We ran r2SCAN+D4 on C15 ZrV2 and found that its volume is 16.9 Å³/atom. In the lab, ZrV2 (Fd-3m) shows a volume of 17.09 Å³/atom (diffraction). When wurtzite ZnS in P63mc, No. 186 is calculated with MS2, the elastic constant C33 is 152 GPa, the elastic constant C44 is 29.1 GPa and the elastic constant C66 is 33.8 GPa. In experiments on it, the C33 is 140.8 GPa, the C44 is 29 GPa (single crystal, ultrasonic) and the C66 is 32.4 GPa. We ran HSE06+D3 on rock-salt CaTe in Fm-3m, No. 225 and found that its bulk modulus K is 45 GPa. In the lab, it shows a bulk modulus of 42 GPa (rock-salt). We ran GGA-PBE on Ag3VO4 in C2/c and found that its volume is 15.4 Å³/atom. When it is measured, the volume is 14.55 Å³/atom (153 K, diffraction). When monoclinic CuF2 is calculated with r2SCAN+D4, the length of lattice vector a is 3.319 angstrom, the cell length b is 4.514 angstrom, the length of lattice vector c is 5.295 angstrom and the β is 120.70 degrees. Experiment gives it a = 3.302, b = 4.56, c = 5.352 Å (295 K, powder X-ray diffraction, on the paper's own axes). We ran r2SCAN+D3 on gamma-CuI and found that its speed of sound for longitudinal waves is 3.39 km/s, its transverse sound velocity is 1.63 km/s and its θ_D is 180 K. In experiments on it, the longitudinal speed of sound is 2.797 km/s (zincblende, single crystal, 300 K, Hill average of single-crystal constants, ultrasonic pulse) and the Debye temperature is 168 K (polycrystal, calorimetric, adiabatic calorimetry from 5 K). We ran B3LYP on SrBi2O6 in P-31m, No. 162 (on the r2SCAN structure) and found that its calculated electronic band gap is 3.02 eV. Experiment gives SrBi2O6 (P-31m) an optical gap of 2.0 eV (diffuse reflectance). We ran revPBE+D3 on α-AlO(OH) and found that its volume is 7.4 Å³/atom. As measured, it has a volume of 7.38 Å³/atom (diffraction).